First-principles data

rSCAN run on Ga2AlAs3 (C2, #5) finished: calculated smallest direct gap = 1.372 eV
PBEsol run on SrSeO4 (I41/a, #88) finished: calculated smallest direct gap = 3.723 eV
HSE06+D3 run on ZrSSe (P2/m, #10) finished: calculated smallest direct gap = 1.412 eV
HISS+SOC run on Tl4ZrTe4 (C2/m), (110) surface, 4.0 Å film finished: calculated smallest direct gap = 1.287 eV
HSEsol run on Ba2Zr3O8 (C2/m, #12), (110) surface, 5.7 Å film finished: calculated smallest direct gap = 4.995 eV
HSE06 run on LaLuO3 (R-3, #148), (0001) surface, 10.2 Å film finished: calculated smallest direct gap = 3.127 eV; vs experiment: LaLuO3 (Pnma): optical gap 5.6 eV (at an unstated temperature, on a single crystal)
HSE06 run on GaAl4P4As (Imm2, #44), (010) surface, 9.7 Å film finished: calculated smallest direct gap = 2.151 eV
HSE06 run on Ba2AuSb, thin film exposing the (110) face, about 12 Å thick (on the ordered crystal's own axes), with As for the outermost Sb finished: calculated smallest direct gap = 1.016 eV